First-principles data

crystal, symmetry, case, method, remark, result, experiment
AgCaAs, No. 216, -, vdW-DF-cx, -, V/N 23 Å^3/atom, AgCaAs (P-62m): volume = 21.32 Å³/atom (diffraction)
CaAuO2, C2/m, -, DFT (r2SCAN), -, hole effective mass (harmonic mean over directions) 0.633 m0; modulus of rigidity (Hill average) 40.45 GPa; Young's modulus E in the Hill approximation 107.5 GPa; VRH Poisson's ratio 0.329; longitudinal sound velocity vl (polycrystalline) 4.472 km s⁻¹; aggregate shear-wave velocity VS 2.256 km s⁻¹, -
PdBaSi3, No. 107, -, r2SCAN+SOC, -, mean density of states in a window of roughly ±0.2 eV centred on EF 0.366 states/eV per atom, -
Sn2Ag2LaSr, No. 164, in the SrLaAg2Ge2 lattice, vdW-DF-cx, doubtful: it relaxed to a cell whose proportions differ from the given one's by over 8%, mean density of states in a window of roughly ±0.2 eV centred on EF 0.510 states/eV per atom, -
Al2Au2MgBa, No. 164, -, DFT (r2SCAN), -, room-temperature resistivity 14 μΩ cm, -
VGdO4, No. 125, "uniaxial strain ∥ [110]: -3%, transverse dimensions constant", HISS, -, calculated band gap 4.5 eV, -
Al4GaAs4Sb, No. 44, -, hybrid DFT (HSE06), -, calculated band gap 1.8 eV, -
ScYO2, No. 166, -, DFT (r2SCAN), -, V/N 17 Å^3/atom, -
HfAlC2, P4/mmm, -, DFT (r2SCAN), -, room-temperature resistivity 25 μΩ cm, -
InCu2Ta, No. 225, -, DFT (r2SCAN), without LO-TO splitting, highest phonon wavenumber at q = 0 (without LO–TO splitting) 183 1/cm, -
CdP2, No. 33, -, DSH, -, calculated band gap 2.2 eV, CdP2 (phase not stated): band gap = 1.93 eV (approximate)
Au2ScHgSi2, No. 187, "(0001) in-plane biaxial strain of +4.5%, no out-of-plane cell relaxation", PET-OMAD-S (machine-learned potential), without LO-TO splitting, highest phonon wavenumber at q = 0 (without LO–TO splitting) 259 1/cm, -
GaInPdBa, No. 160, -, WC, -, V/N 26 Å^3/atom, -
Pb7STe6, R-3m, -, SG4, doubtful: it includes the strain energy of another functional's geometry, E_f -0.4 eV/atom, -
La2AlSn, Amm2, -, DFT-PBEsol, -, V/N 30 Å^3/atom, -
L12 YAl3, No. 221, -, hybrid DFT (HSE06), -, lowest ω_opt(Γ) (< 0 if imaginary) 179.1 1/cm, -
Ir5Ta, No. 65, (001) plane strained biaxially by +0.75%, hybrid DFT (HSE06), -, lowest ω_opt(Γ) (< 0 if imaginary) 116.1 1/cm, -
YTiNO2, I212121, -, AM05, -, ε∞ (isotropic average) 8.183; long-wavelength index of refraction (isotropic average) 2.861, -
HfY2O5, No. 15, -, PBE0+SOC, -, calculated smallest valence-to-conduction band gap at the same k-point 7.083 eV, -
Ta3ZrSi4Te4, No. 107, -, rVV10, -, V/N 22 Å^3/atom, -
Ca4SeTe3, No. 65, -, DFT-PBEsol, -, E_f -1.7 eV/atom, -
AlScN2, No. 156, "uniaxial strain ∥ [11-20]: -2.25%, transverse dimensions constant", G0W0+BSE, -, binding energy Eb of the lowest-energy direct exciton 0.313 eV; first bright exciton energy EX 4.242 eV; index of refraction n at a wavelength of 589 nm accounting for electron-hole attraction 2.491, -
Al2In3P3As2, No. 44, "(001) in-plane biaxial strain of +2%, no out-of-plane cell relaxation", hybrid DFT (HSE06), -, lowest ω_opt(Γ) (< 0 if imaginary) 52.05 1/cm, -
Al9LaCa2, No. 166, -, DFT (r2SCAN), -, a 5.644 angstrom; c lattice constant 26.71 angstrom; crystal density 3.122 g/cm³; average nearest-neighbour interatomic distance 2.848 angstrom, -